| Crystal | Space group | Case | Functional | Calculated E_gap [eV] | lab value |
|---|---|---|---|---|---|
| trigonal Ba5Sr2Au2 | P-3m1, No. 164 | (11-20)-oriented surface, 6.7 Å film | PBEsol | 0.00 | - |
| Hf2NiP | P21/m | - | MS0 | 0.00 | - |
| monoclinic TaO2 | P2_1/c, No. 14 | - | r2SCAN | 0.29 | TaO2 (P42/mnm): band gap = 0.3 eV (film, spectroscopic ellipsometry) |
| triclinic SnHgS2 | P-1, No. 2 | (001)-oriented surface, 9.2 Å film | HSEsol | 0.60 | - |
| orthorhombic NiSnSb | Pmn2_1, No. 31 | (100)-oriented surface, 10.3 Å film | LDA | 0.00 | - |
| orthorhombic IrGe | Pnma, No. 62 | (100)-oriented surface, 5.6 Å film | HSE06 | 0.00 | bulk IrGe (Pnma): band gap = 0 eV (a metal, no gap) |
| monoclinic Pt2SSe3 | Pm, No. 6 | atomically thin sheet, 1 layer | HSE06+D3 | 2.02 | - |
| monoclinic Pb4SnSTe4 | Cm, No. 8 | - | HSE03 | 0.66 | - |